Calculated properties

AsSe2, V(Se)^{0} (next to 1 As) in a sheet, cell size N_atoms = 30 | LDA (remark: doubtful) | E_vac − E_CBM: 4.3 eV
Sr2CoTeO6 (space group P21/c) | r2SCAN+rVV10 | maximum atom-resolved spin moment: 2.627 Bohr magnetons; vs experimental value: ordered moment = 2.25 μB (for Co, 4 K, neutron powder diffraction)
Zn2Ni2NbTi, (10-10)-oriented film, film thickness ~15 Å | SG4 | workfunction: 4.7 eV
AlTiZrSc (space group P4/nmm, #129) | r2SCAN+SOC | density of states within about 0.2 eV of the Fermi energy: 0.863 states/eV per atom
NbCoGe2 (space group P4/nmm, #129) | PET-OMat-S (machine-learned potential) | V/N: 15 Å³ per atom
Zr2Ni2P3 (space group P-1), Pt substituting for Ni (site 1 of 2), 1 in 8 | r²SCAN | substitutional energy: 0.4 eV
CoVGe (space group F-43m, #216) | PBEsol | Γ-point frequency of the computational cell's topmost phonon branch: 315.2 cm-1
Eu2CoS2Te2O14 (space group P-1), Se substituting for O (site 7 of 7), 1 in 28 | PBEsol | cell spin magnetic moment: 26 Bohr magnetons | maximum atom-resolved spin moment: 6.381 Bohr magnetons
Cu2CaSrP2 (space group P-3m1, #164) | r²SCAN | lattice constant a: 4.058 Å | c-axis length: 8.191 Å
Sc4CoCu3 (space group P4/mmm) | HSE06 | calculated energy gap: 0.0 eV
TaTe4I (space group P-1), sheet, 2 layers | r2SCAN+rVV10 | E_vac − E_CBM: 4.6 eV
PtGaS (space group P21), (100) surface, 11.0 Å film | r2SCAN+SOC | calculated energy gap: 0.2 eV
Ca2K2PAs (space group P4mm, #99), Si(As), 1 in every 4 substituted | r²SCAN | cell spin magnetic moment: 1 Bohr magnetons
BiSc5Se4 (space group Immm, #71), (001) face, 9.7 Å thick film | PBEsol | density of states within about 0.2 eV of the Fermi energy: 0.661 states/eV per atom
Ir12Hf3Sc (space group P4/mmm, #123) | r2SCAN+D3(BJ)-ATM | density of states within about 0.4 eV of the Fermi energy: 0.788 states/eV per atom
CuNi14Cr (space group P4/mmm, #123), N(i)^{0}, cell size N_atoms = 32 | r²SCAN | largest displacement of a host atom: 0.143 Å